Simulation summary

| compound | space group | system | method | remark | result | experiment |
|---|---|---|---|---|---|---|
| Ge3Sn2SiN8 | Pm | +1% uniaxial strain along [100] | DFT (PBEsol) | - | average volume per atom 13.4 Å³ per atom | - |
| SnGe$_3$Si$_2$N$_8$ | Pm | [001]–[010] shear strain: +6.75% | DFT (PBE) | - | CBM effective mass 0.31 m_e | - |
| Ta$_2$AsP | P-6m2 | uniaxial [11-20] strain of +2% | SevenNet-0 (machine-learned potential) | without LO-TO splitting | maximum zone-center phonon frequency (no LO-TO splitting) 299 1/cm | - |
| tantalum digermanide | I4/mmm | using the MoGe$_2$ cell parameters | DFT (PBEsol) | - | calculated band gap 0.00 eV | unstrained TaGe2 (phase not stated): band gap = 0 eV (metallic, no gap) |
| barium calcium tungsten oxide | I4/m | under biaxial strain of -4.5% in the (110) plane | PET-OMAD-S (machine-learned potential) | - | average volume per atom 13.8 Å³ per atom | unstrained Ba2CaWO6 (I4/m): volume = 14.81 Å³/atom (diffraction) |
| ReMoSe4 | P-6m2 | - | PBE+D3(BJ) | - | average volume per atom 19.4 Å³ per atom | - |
| TiSnAs$_2$Se$_2$ | Imm2 | - | MACE-MPA-0 (machine-learned potential) | - | average volume per atom 22.8 Å³ per atom | - |
| Cr$_7$MnO$_{12}$ | R-3 | - | PBE+U | - | magnetic moment 1.25 μB per atom | - |
| ZrSeTe | - | two-dimensional crystal, using the TiSeTe cell parameters | DFT-LDA | - | electronic DOS in a window of about ±0.2 eV centered on the Fermi energy 0.374 states/eV per atom | - |
| C15 ScAl$_2$ | Fd-3m | under biaxial strain of +1.5% in the (001) plane | DFT (r2SCAN) | - | average volume per atom 18.4 Å³ per atom | - |
| Hg5Se4Te | I-4m2 | -1% uniaxial strain along [001] | DFT-LDA | - | calculated band gap 0.00 eV | - |
| Li$_2$TaNbO$_6$ | C2 | under biaxial strain of -2.25% in the (001) plane | MACE-MPA-0 (machine-learned potential) | - | average volume per atom 12.1 Å³ per atom | - |